LaNi$_{2}$S$_{4}$ in I4$_{1}$/a, spins ferromagnetic by GGA-PBEsol -> formation energy from the elements -0.95 eV per atom
Li$_{2}$GaMnSe$_{4}$ in P2/m by PET-OMat-S (machine-learned potential) -> bulk modulus 43 GPa
Nb$_{4}$MnCrB$_{4}$ in P4/m by rev-vdW-DF2 -> formation energy from the elements -0.67 eV per atom
VMo$_{3}$S$_{7}$Se in P3m1 by HSE06+D3(BJ) -> formation energy from the elements -1.05 eV per atom
C$_{7}$H$_{16}$F$_{3}$NO$_{3}$S in P-1, at 0.5 GPa by HSE06+D3 -> calculated minimum direct band gap 8.101 eV
Na$_{2}$IrF$_{6}$ in P-31m, at 5 GPa by r²SCAN -> volume change -7.761 %
CrB in P63/mmc by r²SCAN -> V/N 9.1 A^3/atom; vs experimental value: CrB (Cmcm): volume = 8.50 Å³/atom (diffraction)
InNiSb in F-43m by LDA -> average DOS within approximately ±0.2 eV of the Fermi level 0.362 states/eV per atom, mean carrier speed at the Fermi energy 7.547 10⁵ m/s, polycrystalline shear modulus in the Voigt-Reuss-Hill approximation 39.78 GPa, Hill Young's modulus E$_{H}$ 106.0 GPa, stiffness matrix element C11 171.7 GPa, stiffness matrix element C12 72.46 GPa
Li$_{4}$Pb$_{2}$S$_{5}$O in Cm by RS-DDH+SOC -> calculated electronic band gap 1.46 eV
CeIrAl$_{4}$Ga$_{2}$ in P4/mmm, at 6 GPa by PET-OMat-S (machine-learned potential) -> V/N 17.7 A^3/atom
TiAlCu$_{3}$ in R-3m, R-3m order with 37% unlike pairs by GGA-PBEsol -> formation energy from the elements -0.12 eV per atom
Ca2CoTeO6 in P21/c, spins ferromagnetic by HSE -> calculated electronic band gap 3.52 eV
Na2MoOCl5 in I4mm by HSE -> formation energy from the elements -1.49 eV per atom
scheelite LuNbO4 in I41/a by SG4 -> calculated minimum direct band gap 3.938 eV
δ′-Ti$_{2}$N by GGA-PBEsol -> V/N 12.3 A^3/atom; vs experimental value: volume = 12.58 Å³/atom (diffraction)
MgTa$_{2}$Pt$_{4}$Zn in R-3m by GGA-PBEsol -> average DOS within approximately ±0.2 eV of the Fermi level 0.655 states/eV per atom
CsKMgPb in Ama2 by GGA-PBEsol -> formation energy from the elements -0.13 eV per atom
In$_{2}$PSb in P-4m2 by MACE-MPA-0 (machine-learned potential) -> V/N 25.2 A^3/atom
Ag$_{2}$Zn$_{3}$Al$_{3}$ in R32 by LDA (remark: doubtful) -> average DOS within approximately ±0.2 eV of the Fermi level 0.168 states/eV per atom
Li$_{4}$CuBr$_{5}$ in R3m, +2% uniaxial strain along [11-20] by HSE -> calculated minimum direct band gap 3.329 eV, elastic strain energy 0.407 meV per atom, uniaxial stress (+ tensile, − compressive) 0.473 GPa
Ta2Mn3Al in P4/mmm by PET-OMat-S (machine-learned potential) -> lowest optical-branch frequency at the BZ center (negative for an imaginary mode) 82.93 1/cm
NiAuAg4 in P4/mmm by r²SCAN -> power reflection coefficient at 589 nm 73.31 %, n at 589 nm 1.540, extinction coefficient κ (λ = 589 nm) 4.078, n at 193 nm 1.026, extinction coefficient κ (λ = 193 nm) 1.401
Mg$_{2}$SeS in P-4m2, -1% uniaxial strain along [100] by r²SCAN -> elastic strain energy 0.436 meV per atom, uniaxial stress (+ tensile, − compressive) -0.562 GPa
TaNb$_{2}$Ni$_{2}$Al$_{7}$ in Cm by HSE -> average DOS within approximately ±0.4 eV of the Fermi level 0.375 states/eV per atom